First-principles data

DFT-PBEsol run on La2BiO2 (I4/mmm) finished: formation energy from the elements = -2.8 eV/atom
DFT-PBEsol run on AuAg2Sb2 (Aea2, orthorhombic) finished: formation energy from the elements = 0.1 eV/atom
DFT-PBE run on NaAsSSe (R3m) finished: formation energy from the elements = -0.5 eV/atom
PBE+D3(BJ) run on SbVP2I2 (P-6m2, hexagonal) finished: formation energy from the elements = -0.2 eV/atom
DFT-PBE run on FeCo (Imma, orthorhombic) finished: formation energy from the elements = 0.0 eV/atom
PBE+U run on Rb2KMn2F7 (I4/mmm, tetragonal) finished: formation energy from the elements = -3.0 eV/atom
SevenNet-0 (machine-learned potential) run on ordered In0.25Ga0.375Al0.375N (Cm, monoclinic) finished: formation energy from the elements = -0.7 eV/atom
DFT-r2SCAN run on GeBiSbS4 (Cm) (remark: doubtful: it includes the strain energy of another functional's geometry) finished: formation energy from the elements = -0.2 eV/atom
rSCAN run on FeCr2O4 (Fd-3m, cubic) (remark: doubtful: it includes the strain energy of another functional's geometry) finished: formation energy from the elements = -2.1 eV/atom [measured: formation enthalpy -1446 kJ/mol, or -2.141 eV/atom (298 K)]
revPBE run on Sn3SiO8 (P3m1) (remark: doubtful: it includes the strain energy of another functional's geometry) finished: formation energy from the elements = -1.5 eV/atom
DFT-PBE run on NbMnN (I-4m2, tetragonal) finished: formation energy from the elements = -0.5 eV/atom
DFT-PBEsol run on FePt (Pm-3m, cubic) (remark: not the ground state) finished: formation energy from the elements = 0.0 eV/atom [measured: FePt (P4/mmm): formation enthalpy -45.9 kJ/mol (give or take 0.02)]
rev-vdW-DF2 run on TiOS (P3m1, trigonal) finished: formation energy from the elements = -2.3 eV/atom
DFT (LDA) run on Sn2Ge5C (R3m) finished: formation energy from the elements = 0.3 eV/atom
SevenNet-l3i5 (machine-learned potential) run on Cu3O2Se (P-6m2, hexagonal) finished: formation energy from the elements = -0.2 eV/atom
PET-MAD-S 1.6 (machine-learned potential) run on LiAgCl3 (R3c, rhombohedral) finished: formation energy from the elements = -1.1 eV/atom